We ran HSE06@PBE on B6N5As (R32, no. 155) and found that its computed min. direct gap is 2.506 eV.
We ran PBEsol on V6CN5 (P2/m, no. 10) (-1% biaxial strain in the (001) plane) and found that its electronic DOS in a window of about ±0.4 eV centered on the Fermi energy is 0.741 states/eV per atom, its energy relative to the unstrained structure is 3.251 meV atom⁻¹ and its direction-averaged in-plane stress σip (positive for tension) is -6.123 GPa.
We ran r2SCAN on B1 magnesium monoxide (+3% biaxial strain in the (111) plane) and found that its average volume per atom is 9.8 Å^3/atom. Measurements on unstrained MgO (Fm-3m) find a volume of 9.34 Å³/atom (diffraction).
When BiLiO2 (P4mm, no. 99) is calculated with PBE (remark: doubtful: it includes the strain energy of another functional's geometry), the formation enthalpy is -1.39 eV/atom.
We ran PBE on PdRuSi2 (P21/m) and found that its formation enthalpy is -0.60 eV/atom.
We ran PET-MAD-S 1.6 (machine-learned potential) on V3Ta2CN4 (Cm, no. 8) and found that its lowest ω_opt(Γ) (< 0 if imaginary) is 146.3 1/cm.
We ran LDA on cubic VSrO3 (-1.5% biaxial strain in the (110) plane) (remark: doubtful) and found that its spin polarization near EF is 6.64 % and its largest local magnetic moment (spin contribution) is 0.181 μ_B.
We ran Stillinger-Weber (force field) on a nanosheet of WTe2 (tungsten(IV) telluride) (+1.6% uniaxial strain in its plane, at right angles to a shortest lattice vector, other dimensions held) and found that its energy relative to the unstrained structure is 2.510 meV atom⁻¹ and its 2D uniaxial stress σ (positive in tension) is 1.351 N/m.
We ran LDA on PdRb2C2 (P-3m1, no. 164) and found that its C33 is 281.1 GPa, its C44 is 5.26 GPa and its νH is 0.324.
When MoSb (P-6m2, no. 187) is calculated with MACE-MPA-0 (machine-learned potential), the average volume per atom is 19.5 Å^3/atom.
We ran PBEsol on GaIn3NAs3 (Pmm2, no. 25) and found that its lowest ω_opt(Γ) (< 0 if imaginary) is 39.14 1/cm.
When Zn3MgS4 (Pm-3m, no. 221) is calculated with PBEsol, the a is 5.062 Å, the ρ_calc is 4.464 g/cc, the mean NN distance is 2.531 Å, the distance from sulfur to the closest atom in its first coordination shell is 2.531 Å and the maximum first-shell bond length around sulfur is 2.531 Å.
We ran AM05 on Pt4GeV (P-6m2, no. 187) (+1.2% biaxial strain in the (0001) plane) and found that its electronic DOS in a window of about ±0.2 eV centered on the Fermi energy is 0.935 states/eV per atom, its spin polarization near EF is 23.20 %, its largest local magnetic moment (spin contribution) is 0.821 μ_B, its energy relative to the unstrained structure is 5.404 meV atom⁻¹ and its direction-averaged in-plane stress σip (positive for tension) is 4.977 GPa.
We ran PBE+D3(BJ) on MoWS3Se (P3m1, no. 156) (-1% biaxial strain in the (0001) plane) and found that its average volume per atom is 17.6 Å^3/atom.
We ran LDA on a nanosheet of SbI2 and found that its work function Φ is 4.79 eV.
We ran BLYP on In (indium metal) (Im-3m, no. 229) (-2% uniaxial strain along [111]) and found that its electronic DOS in a window of about ±0.2 eV centered on the Fermi energy is 0.527 states/eV per atom, its ⟨vF⟩ is 12.06 10⁵ m/s, its energy relative to the unstrained structure is -0.449 meV atom⁻¹ and its uniaxial stress (tension positive) is 0.131 GPa.
When Cu2CN2 (I4/mmm, no. 139) is calculated with PBEsol (remark: without LO-TO splitting), the highest phonon wavenumber at q = 0 (without LO–TO splitting) is 1973 1/cm.
We ran PBE on BaPbZrRuO6 (P4mm) and found that its formation enthalpy is -2.10 eV/atom.
We ran PBE on AlGaIn4N6 (P3m1, no. 156) (+1% uniaxial strain along [11-20]) and found that its computed min. direct gap is 0.348 eV.
We ran PBEsol on GaMo4Te8 (F-43m, no. 216) and found that its magnetization M is 0.07 μ_B/atom.
We ran rev-vdW-DF2 on Mo2TiWTe8 (Pmm2, no. 25) (+0.75% uniaxial strain along [100]) and found that its a is 3.596 Å, its b-axis lattice constant is 13.77 Å, its unit-cell edge length c is 6.207 Å, its ρ_calc is 7.803 g/cc, its mean NN distance is 2.741 Å and its distance from titanium to the closest atom in its first coordination shell is 2.748 Å.
We ran r2SCAN on Cd (elemental cadmium) (I4/mmm, no. 139) and found that its average volume per atom is 22.3 Å^3/atom. Experiment gives Cd (P63/mmc) a volume of 21.59 Å³/atom (diffraction).
We ran LDA on Ruddlesden–Popper Nb2SrLi2O7 (I4/mmm, no. 139) (+0.5% uniaxial strain along [001]) and found that its direction-averaged hole mass mh (harmonic mean) is 1.671 m_e.
When BiAg3 (Pm-3m, no. 221) is calculated with PBEsol, the formation enthalpy is 0.07 eV/atom.